- magnesium lead sulfide MgPb6S7 in C2/m, no. 12: HSEsol computed E_g^dir 1.263 eV, hole effective mass (harmonic mean over directions) 0.269 m_e
- ruthenium tungsten oxide RuWO5 in Amm2, no. 38, (110) slab, 5.4 Å thick film: hybrid DFT (HSE06) computed E_g^dir 1.258 eV
- intermetallic CaZn2Bi2(10-11) surface in P-3m1, no. 164, 3.5 Å thick film: hybrid DFT (HSE06) computed E_g^dir 1.228 eV
- hafnium tin platinum selenide HfSnPtSe6 in Cm, no. 8: HSEsol computed E_g^dir 1.727 eV
- Pb4SnSe5 in Immm, (100) surface, 4.3 Å film: hybrid DFT (HSE06) computed E_g^dir 2.005 eV
- ordered AlP0.5As0.5(110) surface in I-42d, no. 122, 5.9 Å thick film: HLE16 computed E_g^dir 1.057 eV
- magnesium lead tin sulfide MgPb3SnS5 in R3m, no. 160: HSEsol computed E_g^dir 0.686 eV
- BiSb3Se4Te2 in Cm, no. 8, nanosheet, layer number N = 1: r²SCAN+rVV10 computed E_g^dir 1.224 eV
- indium zirconium fluoride In2ZrF6 in C2/m, no. 12, (010) slab, 11.6 Å thick film: DFT (PBEsol) computed E_g^dir 2.858 eV
- lithium lanthanum arsenide Li3LaAs2 in P-3m1, no. 164, (10-10) slab, 11.2 Å thick film: DFT (PBEsol) computed E_g^dir 0.458 eV
- Rb2TiBr4I2 in C2/m, (010) surface, 3.7 Å film: DFT (r2SCAN) computed E_g^dir 1.629 eV
- MgSnGe2O6 in R3, no. 146: vdW-DF2 (remark: doubtful: this method may have relaxed the cell to another structure than the given one) computed E_g^dir 1.931 eV
- MgCuAs in P3m1, (11-20) surface, 8.2 Å film: DFT (r2SCAN) computed E_g^dir 0.387 eV
- Cu2ZnGeS2Se2 in Pmn21, (110) surface, 10.0 Å film: hybrid DFT (HSE06) computed E_g^dir 2.112 eV; vs observed: Cu2ZnGeS2Se2 (alloy, I-4): band gap = 1.69 eV (film, external quantum efficiency edge)
- LaSnSbO6 in P312, (11-20) surface, 5.3 Å film: hybrid DFT (HSE06) computed E_g^dir 3.998 eV
- Cs2PaF7 in C2/c, (001) surface, 10.4 Å film: DFT (PBEsol) computed E_g^dir 4.223 eV